formula, symmetry, system, functional, remark, ionization potential (IP) [eV], experiment
rhombohedral In3Ga2P2Sb3, R3m, "(11-20) surface, 4.3 Å thick", LDA, -, 5.17, -
rhombohedral MgHfO3, R-3, "(10-11) surface, 17.5 Å thick", HSE, -, 7.30, -
triclinic SbAlTe3, P-1, "(100) surface, 8.1 Å thick", r²SCAN, -, 5.46, -
rhombohedral YHBrI, R3m, "two-dimensional structure, 1L", r2SCAN+D3(BJ), doubtful, 6.57, -
rhombohedral InAl3As2Sb2, R3m, "(11-20) surface, 4.3 Å thick", GGA-PBEsol, -, 5.27, -
trigonal RbScHgBr6, P312, "(11-20) surface, 10.6 Å thick", r²SCAN, -, 7.18, -
tetragonal NaAgIn2Te4, I-42m, "(100) surface, 6.4 Å thick", GGA-PBEsol, -, 4.53, -
3R-WS2, R3m, "two-dimensional structure, 1L", r2SCAN+D3(BJ), -, 5.89, "WS2 (R3m): ionisation energy 5.74 eV (film, 1 layer)"
trigonal LaLuO3, P3m1, "(11-20) surface, 5.6 Å thick", HSE06@PBE, -, 5.32, -
cubic K2Pt, Fm-3m, "(110) surface, 10.6 Å thick", GGA-PBEsol, -, 3.23, -
monoclinic KCN, Cc, "(010) surface, 10.9 Å thick", r²SCAN, -, 6.29, -
trigonal B4P3As, P3m1, "(11-20) surface, 8.1 Å thick", GGA-PBEsol, -, 5.54, -
trigonal Na2SrO2, P-3m1, "(11-20) surface, 9.4 Å thick", r²SCAN, -, 3.66, -
YBr3, -, "neutral yttrium vacancy in a sheet, 32 atoms/cell", r²SCAN, -, 7.46, -
rhombohedral YLuO3, R-3, "(0001) surface, 9.9 Å thick", HISS, -, 4.94, -
orthorhombic CdSnO3, Pnma, "(100) surface, 5.6 Å thick", GGA-PBEsol, -, 6.27, -
orthorhombic Zn2HfO4, Pbam, "(010) surface, 14.4 Å thick", HSE, -, 6.92, -
SrLa2SnO6, P21/c, "(001) surface, 9.0 Å film", GGA-PBEsol, -, 5.09, -
monoclinic KFeAgF6, C2, "(100) surface, 5.9 Å thick", r²SCAN, -, 7.68, -
tetragonal Ba2HfS2Se2, I4/mmm, "(100) surface, 12.3 Å thick", r²SCAN, -, 4.53, -
monoclinic ordered HfS1.5Se0.5, Pm, "two-dimensional structure, 2-layer slab", r2SCAN+rVV10, -, 6.32, -
Fe2HfF8, I-42m, "(110) surface, 7.0 Å film", PBEsol+U, -, 6.52, -
TiS2, C2/m, "sheet, 3 layers", HSE06+D3(BJ), doubtful: this k-mesh is coarse for a metal, 6.27, -
Ba2GeNAs, P21/m, "(010) surface, 6.3 Å film", LDA, -, 2.66, -